Computed values

| crystal | symmetry | case | functional | remark | result | measured |
|---|---|---|---|---|---|---|
| monoclinic GeMgO3 | No. 12 | - | rigid-ion Morse (force field) | - | bulk modulus K 124 GPa | GeMgO3 (ilmenite, R-3): bulk modulus 195 GPa (powder, isothermal, diamond anvil cell XRD) |
| orthorhombic CoW2 | No. 69 | - | optB86b-vdW | - | formation energy 0.07 eV per atom | - |
| cubic BePS4Y3 | No. 215 | -4.5% biaxial (001) strain at constant perpendicular cell length | PW91 | - | strain-induced change in total energy 53.60 meV per atom; average in-plane stress (σxx + σyy)/2 (tensile > 0) -9.250 GPa | - |
| rocksalt LaP | No. 225 | under +3.6% shear between [110] and [001] | GGA-PBEsol | doubtful | density of states within about 0.2 eV of the Fermi energy 0.117 states/eV per atom | - |
| tetragonal S4SiSn | No. 115 | - | PBE+D3(BJ) | - | GH 16.68 GPa; Hill Young's modulus EH 42.31 GPa; elastic modulus C11 132.4 GPa; elastic modulus C12 -2.67 GPa; elastic modulus C13 12.60 GPa | - |
| orthorhombic MoW | No. 65 | (100) plane strained biaxially by +2% | GGA-PBE | - | lowest zone-center optical phonon frequency (negative if imaginary) 130.8 cm-1 | - |
| monoclinic Mo2NiPt4Si5 | No. 6 | -1% axial strain in the [001] direction | PET-OMat-S (machine-learned potential) | - | strain-induced change in total energy 0.795 meV per atom; uniaxial stress (tension positive) -1.731 GPa | - |
| hexagonal GaHf2Zr3 | No. 187 | - | LDA | doubtful: it includes the strain energy of another functional's geometry | formation energy -0.11 eV per atom | - |
| monoclinic MoS4W | No. 12 | (100) plane strained biaxially by +1% | MACE-MPA-0+D3(BJ) (machine-learned potential) | - | strain-induced change in total energy 3.707 meV per atom; average in-plane stress (σxx + σyy)/2 (tensile > 0) 3.233 GPa | - |
| orthorhombic BiIn | No. 59 | (001) plane strained biaxially by -1% | RPBE+D3 | - | N(EF) 0.426 states/eV per atom | - |
| tetragonal CoNi2Pd | No. 119 | - | PET-OMat-S (machine-learned potential) | - | bulk modulus K 172 GPa | - |
| trigonal CdS2Zn | No. 156 | - | GGA-PBEsol | - | static relative permittivity 9.4 | - |
| cubic Ga2IrLi | No. 225 | (001) plane strained biaxially by +3% | rSCAN | - | density of states within about 0.2 eV of the Fermi energy 0.363 states/eV per atom; mean Fermi velocity ⟨vF⟩ 8.462 10⁵ m/s | - |
| CuAu-I ordered As2GaIn | - | under an applied pressure of 3 GPa | revTPSS | - | volume per atom 24.5 Å3/atom | - |
| hcp Rh | No. 194 | - | GGA-PBE | - | calculated density 12.04 g/cc; average nearest-neighbor distance 2.704 Å; unit cell dimension a 2.731 Å; c 4.395 Å; average Rh-site bond length (12 nearest neighbors) 2.718 Å | Rh (Fm-3m): density 12.41 g/cm³ (wrought metal) |
| orthorhombic Ba2O6TiZr | No. 25 | - | GGA-PBE | - | volume per atom 14.4 Å3/atom | - |
| C2CoN2S2 | - | nanosheet | GGA-PBEsol | - | largest single-site spin moment (m_max) 0.790 μB | - |
| orthorhombic AlLaO3 | No. 74 | under an applied pressure of 9 GPa | LDA | - | volume per atom 10.1 Å3/atom | AlLaO3 (Pm-3m) at ambient pressure: volume 11.08 Å³/atom (diffraction) |
| cubic GeNi | No. 216 | - | PET-OMat-S (machine-learned potential) | - | energy relative to the Pnma phase 562.9 meV per atom | - |
| HfS2 | P63mc | - | GGA-PBE | doubtful: it includes the strain energy of another functional's geometry | E − E_1T 0.130 meV per atom | - |
| hexagonal Co5Ge3Pt2Si | No. 187 | under an applied pressure of 6 GPa | r²SCAN | doubtful | volume per atom 13.4 Å3/atom | - |
| RuCoPdSi6 | I4mm | - | PET-OMat-S (machine-learned potential) | - | volume per atom 14.7 Å3/atom | - |
| W3MoTe8 | Pm | +3% biaxial strain in the (001) plane, other dimensions held | GGA-PBEsol | - | theoretical Eg 0.00 eV | - |
| monoclinic Li5O5Ta | No. 12 | +1.6% axial strain in the [100] direction | optB88-vdW | doubtful | hole conductivity effective mass (directional harmonic mean) 1.911 mₑ | - |
| Ba3In2O5Cl2 | I4/mmm | - | r²SCAN | - | volume per atom 18.9 Å3/atom | volume 18.64 Å³/atom (diffraction) |
| tetragonal Ba2Br2CoS2 | No. 139 | NM calculation | GGA-PBE | - | energy relative to the ferromagnetically initialized state 321.9 meV per Co atom | - |
| orthorhombic O4SiTi | No. 65 | - | GGA-PBE | - | lowest zone-center optical phonon frequency (negative if imaginary) 25.69 cm-1 | - |
| rhombohedral AlAs2In3P2 | No. 160 | - | SCAN | doubtful: it includes the strain energy of another functional's geometry | formation energy -0.38 eV per atom | - |
| rhombohedral MnRu4 | No. 166 | - | MACE-MPA-0 (machine-learned potential) | - | elastic modulus C44 131.9 GPa; isotropic Poisson ratio (VRH) 0.233; polycrystalline longitudinal sound velocity 6.284 km/s; aggregate shear-wave velocity VS 3.706 km/s; θD from the mean sound velocity 512.5 K | - |
| orthorhombic Ag2F5Li3 | No. 71 | (001) plane strained biaxially by -1.6% | PBEsol+D3(BJ) | - | hole conductivity effective mass (directional harmonic mean) 2.117 mₑ | - |
| MoReSe4 | - | nanosheet, uniaxial ΔL/L0 = -1.6% along the in-plane direction orthogonal to a shortest lattice vector | LDA | - | workfunction 4.54 eV | - |
| rhombohedral Al2AsSb | No. 160 | - | GGA-PBE | - | formation energy -0.29 eV per atom | - |